HSE06 predicts that Al₂PBi in Pmc2₁ has a calculated direct gap E_g,dir of 0.949 eV. evGW@r2SCAN predicts that BaLaI₅ in C2/c has a calculated direct gap E_g,dir of 4.829 eV. HSE06 predicts that RaSrBr₄ in R3̄m (+3% biaxial strain in the (0001) plane) has a calculated direct gap E_g,dir of 5.441 eV. vdW-DF-cx gives tantalum pentoxide in Cmmm (+3.6% biaxial strain in the (100) plane, other dimensions held) a calculated direct gap E_g,dir of 2.458 eV. In the lab, unstrained Ta2O5 (Amm2) shows a band gap of 4.0 eV (powder, diffuse reflectance). GW (G0W0@PBEsol) gives ordered ZnSn₀.₅Ge₀.₅O₃ in R3 a calculated direct gap E_g,dir of 3.823 eV. HSE06 gives silica in I4/m a calculated direct gap E_g,dir of 8.512 eV. When SiO2 (P42/mnm) is measured, the optical gap is 8.75 eV (single crystal, 290 K, optical absorption threshold). HSE06 gives Y₂S₂Se in Immm (on the lattice of Sc2S2Se) a calculated direct gap E_g,dir of 2.688 eV. DD-r2SCANH gives Hf2TiSiO8 in I-4m2 (at 6 GPa) a calculated direct gap E_g,dir of 6.654 eV. WC predicts that CsRhTe2 in R-3m has a calculated direct gap E_g,dir of 0.600 eV. HSE06 predicts that MgCd5Te6 in C222 (+1.5% shear strain between [010] and [001]) has a calculated direct gap E_g,dir of 1.745 eV, an elastic strain energy of 0.495 meV atom⁻¹ and a shear stress of 0.301 GPa. PBE0-1/3+SOC gives FrBiBr₆ in R3̄ (+0.75% biaxial strain in the (11-20) plane) a calculated direct gap E_g,dir of 2.550 eV. r2SCAN+SOC gives MgLi₂SiTe₄ in I4̄2m (+2% uniaxial strain along [100]) a calculated direct gap E_g,dir of 1.761 eV.